Ag4Sn3Se8 [R-3m] was studied in r2SCAN+rVV10, where its highest phonon frequency equals 237 cm-1, its mean phonon frequency equals 117 cm-1, its Debye temperature of the mean phonon frequency equals 225 K, its widest phonon gap equals 0 cm-1, its zero point energy equals 21.8 meV/atom and its isochoric specific heat at 298 K equals 0.255 J/(g K). Mg3Nb2O8 [C2/m, no. 12] was studied in r²SCAN, where its highest phonon frequency equals 886 cm-1, its highest longitudinal phonon frequency at gamma equals 881 cm-1, its mean phonon frequency equals 395 cm-1, its Debye temperature of the mean phonon frequency equals 758 K, its widest phonon gap equals 93 cm-1 and its zero point energy equals 73.4 meV/atom. Within r2SCAN+U, PbNiF6 [R-3, no. 148] is found to have a highest phonon frequency of 565 cm-1, a highest longitudinal phonon frequency at gamma of 565 cm-1, a mean phonon frequency of 264 cm-1, a Debye temperature of the mean phonon frequency of 506 K, a widest phonon gap of 61 cm-1 and a zero point energy of 49.0 meV/atom. Within r2SCAN+U, Sr2Mn3(HPO4)2(PO4)2 [P21/c] is found to have a highest phonon frequency of 2643 cm-1, a highest longitudinal phonon frequency at gamma of 2643 cm-1, a mean phonon frequency of 532 cm-1, a Debye temperature of the mean phonon frequency of 1021 K, a widest phonon gap of 1195 cm-1 and a zero point energy of 99.0 meV/atom. Within r²SCAN, Ca2Ti2SnO8 [C2/m, no. 12] is found to have a highest phonon frequency of 734 cm-1, a highest longitudinal phonon frequency at gamma of 734 cm-1, a mean phonon frequency of 366 cm-1, a Debye temperature of the mean phonon frequency of 702 K, a widest phonon gap of 0 cm-1 and a zero point energy of 68.0 meV/atom. Within r²SCAN, Ba3PtAl10O20 [C2/m] is found to have a highest phonon frequency of 989 cm-1, a highest longitudinal phonon frequency at gamma of 985 cm-1, a mean phonon frequency of 438 cm-1, a Debye temperature of the mean phonon frequency of 841 K, a widest phonon gap of 8 cm-1 and a zero point energy of 81.5 meV/atom. Within r²SCAN, KBeP3O9 [P2_12_12_1, no. 19] is found to have a highest phonon frequency of 1381 cm-1, a highest longitudinal phonon frequency at gamma of 1381 cm-1, a mean phonon frequency of 540 cm-1, a Debye temperature of the mean phonon frequency of 1036 K, a widest phonon gap of 82 cm-1 and a zero point energy of 100.5 meV/atom. Within r²SCAN, CaC2O4 [Pmna, no. 53] is found to have a highest phonon frequency of 1736 cm-1, a highest longitudinal phonon frequency at gamma of 1736 cm-1, a mean phonon frequency of 595 cm-1, a Debye temperature of the mean phonon frequency of 1142 K, a widest phonon gap of 433 cm-1 and a zero point energy of 110.7 meV/atom. YbCu4Ag [F-43m] was studied in r²SCAN, where its highest phonon frequency equals 278 cm-1, its mean phonon frequency equals 137 cm-1, its Debye temperature of the mean phonon frequency equals 263 K, its widest phonon gap equals 0 cm-1, its zero point energy equals 25.5 meV/atom and its isochoric specific heat at 298 K equals 0.269 J/(g K). In experiments on YbCu4Ag (F-43m), the Debye temperature is 245 K (polycrystal, calorimetric, relaxation calorimetry). Within r2SCAN+U, BaNi3V2O8(OH)2 [R-3m, no. 166] is found to have a highest phonon frequency of 3334 cm-1, a highest longitudinal phonon frequency at gamma of 3334 cm-1, a mean phonon frequency of 517 cm-1, a Debye temperature of the mean phonon frequency of 991 K, a widest phonon gap of 2248 cm-1 and a zero point energy of 96.1 meV/atom. Within r²SCAN, LiErP4O12 [C2/c, no. 15] is found to have a highest phonon frequency of 1349 cm-1, a highest longitudinal phonon frequency at gamma of 1340 cm-1, a mean phonon frequency of 531 cm-1, a Debye temperature of the mean phonon frequency of 1019 K, a widest phonon gap of 106 cm-1 and a zero point energy of 98.8 meV/atom. BaSr11Al4O16F4 [P422] was studied in r²SCAN, where its highest phonon frequency equals 823 cm-1, its highest longitudinal phonon frequency at gamma equals 823 cm-1, its mean phonon frequency equals 298 cm-1, its Debye temperature of the mean phonon frequency equals 571 K, its widest phonon gap equals 183 cm-1 and its zero point energy equals 55.4 meV/atom. CrV2S6 [P2/c, no. 13] was studied in r2SCAN+rVV10 (remark: may be too low, without LO-TO splitting), where its highest phonon frequency equals 450 cm-1. half-Heusler ZrNiGe [F-43m] was studied in r²SCAN, where its highest phonon frequency equals 279 cm-1, its highest longitudinal phonon frequency at gamma equals 279 cm-1, its mean phonon frequency equals 195 cm-1, its Debye temperature of the mean phonon frequency equals 374 K, its widest phonon gap equals 0 cm-1 and its zero point energy equals 36.2 meV/atom. InPO4·H2O [P-1, no. 2] was studied in r²SCAN, where its highest phonon frequency equals 3439 cm-1, its highest longitudinal phonon frequency at gamma equals 3439 cm-1, its mean phonon frequency equals 734 cm-1, its Debye temperature of the mean phonon frequency equals 1407 K, its widest phonon gap equals 1683 cm-1 and its zero point energy equals 136.4 meV/atom. Within r²SCAN, orthorhombic MoRuP is found to have a highest phonon frequency of 442 cm-1, a mean phonon frequency of 240 cm-1, a Debye temperature of the mean phonon frequency of 460 K, a widest phonon gap of 59 cm-1, a zero point energy of 44.6 meV/atom and an isochoric specific heat at 298 K of 0.290 J/(g K). PbSn3Te4 [Cmmm] was studied in r2SCAN+rVV10 (remark: has imaginary modes; may be too low, without LO-TO splitting), where its highest phonon frequency equals 140 cm-1. Nd2AuP2O [C2/m, no. 12] was studied in r²SCAN (remark: has imaginary modes; may be too low, without LO-TO splitting), where its highest phonon frequency equals 461 cm-1. Within r2SCAN+U, Ag2MnTeO6 [R3] is found to have a highest phonon frequency of 670 cm-1, a highest longitudinal phonon frequency at gamma of 663 cm-1, a mean phonon frequency of 342 cm-1, a Debye temperature of the mean phonon frequency of 656 K, a widest phonon gap of 81 cm-1 and a zero point energy of 63.6 meV/atom. Within r²SCAN, La4Ga2O9 [P21/c] is found to have a highest phonon frequency of 773 cm-1, a highest longitudinal phonon frequency at gamma of 772 cm-1, a mean phonon frequency of 299 cm-1, a Debye temperature of the mean phonon frequency of 574 K, a widest phonon gap of 75 cm-1 and a zero point energy of 55.6 meV/atom. MgCrF4 [C2/c, no. 15] was studied in r2SCAN+U, where its highest phonon frequency equals 631 cm-1, its highest longitudinal phonon frequency at gamma equals 631 cm-1, its mean phonon frequency equals 297 cm-1, its Debye temperature of the mean phonon frequency equals 569 K, its widest phonon gap equals 0 cm-1 and its zero point energy equals 55.2 meV/atom. rhombohedral SrUO4 was studied in r²SCAN, where its highest phonon frequency equals 751 cm-1, its highest longitudinal phonon frequency at gamma equals 751 cm-1, its mean phonon frequency equals 321 cm-1, its Debye temperature of the mean phonon frequency equals 616 K, its widest phonon gap equals 10 cm-1 and its zero point energy equals 59.7 meV/atom. PtSiSb [Pbca, no. 61] was studied in r²SCAN (remark: may be too low, without LO-TO splitting), where its highest phonon frequency equals 435 cm-1. Ca3Cr2Si3O12 [Ia-3d, no. 230] was studied in r2SCAN+U, where its highest phonon frequency equals 1003 cm-1, its mean phonon frequency equals 458 cm-1, its Debye temperature of the mean phonon frequency equals 878 K, its widest phonon gap equals 175 cm-1, its zero point energy equals 85.1 meV/atom and its isochoric specific heat at 298 K equals 0.674 J/(g K). Measurements on it find a Debye temperature of 733 K (single crystal, from elastic constants, mean sound speed from measured single-crystal elastic constants).